DFT results

## chromium ditelluride (Pa3̄), ferromagnetic configuration
PBEsol results
cell volume per atom: 22.7 Å³ per atom

## chalcopyrite copper aluminum ditelluride, uniaxial strain ε = +2.4% along [110]
PBEsol results
cell volume per atom: 27.4 Å³ per atom

## ZrRuSi (P-62m), -1% biaxial strain in the (0001) plane
PBE results
cell volume per atom: 15.9 Å³ per atom
lab value: unstrained ZrRuSi (P-62m): volume = 15.78 Å³/atom (diffraction)

## ordered Si₀.₅Ge₀.₅ (P3m1), at 4 GPa
rev-vdW-DF2 results
cell volume per atom: 21.0 Å³ per atom

## C2 Hf1 N3 Zr4 (I4/mmm)
PBEsol results
cell volume per atom: 12.1 Å³ per atom

## Ag1 Pt1 (Pm)
MACE-MPA-0 (machine-learned potential) results
cell volume per atom: 16.5 Å³ per atom

## HfTiSi4 (F222)
PBEsol results
cell volume per atom: 14.9 Å³ per atom

## F7 Fe3 Li3 O1 (Cc)
PBE+U results
cell volume per atom: 11.7 Å³ per atom